DFT results

crystal; space group; system; theory; remark; result; expt.
PdPtNi2; P4/mmm; with the lattice vectors of FePtNi2; PBEsol; without LO-TO splitting; highest Γ-point phonon frequency 289 cm-1; -
MnHfN2; P3m1; with the lattice vectors of ZnHfN2; HSE06; -; highest spin moment of any atom 4.049 Bohr magnetons; -
loellingite iron diarsenide; -; -; r²SCAN; -; "cell parameter a 5.250 Å; unit cell dimension b 5.966 Å; unit cell dimension c 2.873 Å; ρ_calc 7.592 g/cc; average nearest-neighbor distance 2.360 Å"; a = 5.268, b = 5.963, c = 2.901 Å (diffraction, on the paper's own axes), density 7.476 g/cm³ (loellingite, 299 K, X-ray cell volume)
Ti2NbSn; Cmcm; -; PBEsol; -; room-temperature resistivity 67.0 μΩ-cm; -
CaSn4Se3S2; Cm; -; PET-OMat-S (machine-learned potential); -; lowest zone-center optical phonon frequency (negative if imaginary) -82.02 cm-1; -
HfRuNiAl; F-43m; -; SCAN; -; ΔH_f -0.77 eV atom⁻¹; -
VMo3N4; P-6m2; applied [0001]–[1-100] shear of +3.6%; PET-OMat-S (machine-learned potential); -; "strain energy 9.111 meV per atom; shear stress component 8.243 GPa"; -
C40 vanadium disilicide; -; uniaxial strain ∥ [11-20]: -2.4%; CHGNet 0.3.0 (machine-learned potential); -; atomic volume 12.6 Å³ per atom; unstrained VSi2 (P6422): volume 12.82 Å³/atom (diffraction)
ZnGa4P4S; R3m; -; PET-OMAD-S (machine-learned potential); -; "lowest zone-center optical phonon frequency (negative if imaginary) 52.47 cm-1; lattice thermal conductivity at 300 K, averaged over x, y and z 36.65 W/(m·K); in-plane (⊥ c) lattice thermal conductivity at 300 K 38.25 W/(m·K); lattice thermal conductivity in the c direction at 300 K 33.45 W/(m·K); average lattice thermal conductivity of the isotopically pure crystal at 300 K 38.58 W/(m·K)"; -
Mn5Ni; P-62m; -; OFR2; -; density of states within about 0.2 eV of the Fermi energy 1.281 states/eV per atom; -
KNa4CuO2Se; P4/mmm; uniaxial strain ∥ [001]: -1.5%; PBEsol; -; "strain energy 1.268 meV per atom; uniaxial stress σ (positive in tension) -1.349 GPa"; -
MgCd2ZnSO3; Pm; [010] axis strained by +1.6%, remaining dimensions unchanged; SevenNet-0 (machine-learned potential); without LO-TO splitting; highest Γ-point phonon frequency 477 cm-1; -
Sc3ZrO; Pm-3m; on the lattice of Y3ZrO; HSE12; -; calculated electronic band gap 0.00 eV; -
YLaAl2Si2; P-3m1; -; WC; -; ΔH_f -0.66 eV atom⁻¹; -
1T-NbSe2; P-3m1; -; vdW-DF-C09; -; lowest zone-center optical phonon frequency (negative if imaginary) 144.9 cm-1; -
Ca4ZnAg; I422; -; HSE06; -; calculated electronic band gap 0.00 eV; -